Computed values

[r2SCAN meta-GGA] tetragonal Y5Au2Sb in I4/mcm, neutral yttrium self-interstitial, 32-atom cell: largest displacement magnitude among host-lattice atoms = 0.724 Å
[r2SCAN meta-GGA] tetragonal BaAu2Sn2 in P4/nmm: V/N = 26.4 Å³/atom; vs experiment: volume = 25.76 Å³/atom (273 K, diffraction)
[MS1] trigonal Ti3VAl2N2 in P3m1: electronic density of states near the Fermi level (within about 0.2 eV) = 0.511 states/eV per atom
[PET-MAD-S 1.6 (machine-learned potential)] tetragonal RbCl2F(110) surface in P4/mmm, 8.4 Å film: surface energy = 0.13 J/m²
[DFT (PBEsol)] hexagonal BaCrS3(10-10) surface in P63/mmc, 22.8 Å film: mean nearest-neighbour (NN) spacing = 2.501 Å, film thickness t from the outermost nuclear positions = 20.88 Å, minimum atomic pair distance r_min = 2.308 Å
[optB88-vdW] orthorhombic CdZn3Se4 in Pmm2, neutral missing zinc atom (site 1 of 2), 32-atom cell (remark: doubtful: the moment doesn't fit the electron count, so bands are partly filled on this k-mesh): net spin magnetisation per cell = 0.824 μB, maximum local spin moment = 0.114 μB
[r2SCAN meta-GGA] hexagonal CrSnO2 in P63/mmc, substitutional antimony impurity at the tin site, 1 in 8: substitution energy = 0.47 eV
[HSE06 hybrid DFT] hexagonal MgHgI2 in P63/mmc, neutral missing iodine atom, 32-atom cell: average outward breathing displacement of the defect's nearest neighbours = -0.060 Å, largest displacement magnitude among host-lattice atoms = 0.403 Å
[DFT (PBEsol)] beta-Sr2SiO4 in P21/c, substitutional ruthenium impurity at the strontium site (17-fold site), 1 in 8 (remark: doubtful): calculated maximum gap around the Fermi energy = 0.532 eV
[DFT-LDA] barytocalcite BaCaC2O6, substitutional boron impurity at the carbon site (site 2 of 2), 1 in 8: net spin magnetisation per cell = 0.995 μB, maximum local spin moment = 0.405 μB
[r2SCAN meta-GGA] NiCuAl3 in P3m1, neutral Ni vacancy, 30-atom cell: electronic density of states near the Fermi level (within about 0.4 eV) = 0.205 states/eV per atom
[DFT (PBEsol)] orthorhombic CoNi4Ag3 in Cmmm: V/N = 12.7 Å³/atom
[DFT (PBEsol)] tetragonal Nb4VIr5(110) surface in P4/mmm, 6.0 Å film: electronic density of states near the Fermi level (within about 0.2 eV) = 1.039 states/eV per atom
[DFT-LDA] hexagonal TiBiSe2 in P-6m2, neutral missing bismuth atom, 36-atom cell: electronic density of states near the Fermi level (within about 0.4 eV) = 0.665 states/eV per atom, electron spin polarization in an energy window around EF = 5.13 %, maximum local spin moment = 0.388 μB
[r2SCAN meta-GGA] MnP-type PdGe(110) surface in Pnma, 9.1 Å film: electronic density of states near the Fermi level (within about 0.2 eV) = 0.328 states/eV per atom
[r2SCAN+SOC] tetragonal Pd12CuSb3 in P4/mmm: electronic density of states near the Fermi level (within about 0.4 eV) = 0.498 states/eV per atom
[MS0] orthorhombic Sc3Te4 in Pbam, neutral missing tellurium atom (4-fold site), 28-atom cell: electronic density of states near the Fermi level (within about 0.4 eV) = 0.442 states/eV per atom
[MVS] Hf4SiP in P4/mcc, (101) surface, 10.1 Å film: electronic density of states near the Fermi level (within about 0.2 eV) = 0.478 states/eV per atom
[r2SCAN+rVV10] triclinic Mg2AsP7 in P1: electron effective mass m* = 0.41 m_e
[LDA+U] VPtSe4, sheet (remark: doubtful): ionization potential = 5.42 eV
[r2SCAN+D3(BJ)] trigonal HfZrTiS6 in P3m1, substitutional antimony impurity at the sulfur site (site 6 of 6), 1 in 24 (remark: doubtful: the moment doesn't fit the electron count, so bands are partly filled on this k-mesh): net spin magnetisation per cell = 0.556 μB, maximum local spin moment = 0.185 μB
[r2SCAN meta-GGA] monoclinic PtAgO2(110) surface in C2/m, 8.8 Å film: mean nearest-neighbour (NN) spacing = 2.003 Å, film thickness t from the outermost nuclear positions = 7.980 Å, minimum atomic pair distance r_min = 1.890 Å
[r2SCAN meta-GGA] rhombohedral Na5H4F in R-3m, neutral hydrogen self-interstitial, 30-atom cell: calculated maximum gap around the Fermi energy = 2.820 eV, calculated energy separation between the highest filled and lowest empty states = 0.899 eV
[PBEsol+DMFT] cubic TiCo4Cu in F-43m, neutral titanium antisite on the copper site, 24-atom cell: maximum long-time d-shell magnetic moment in the paramagnetic phase = 0.435 μB, largest instantaneous d-shell magnetic moment = 1.625 μB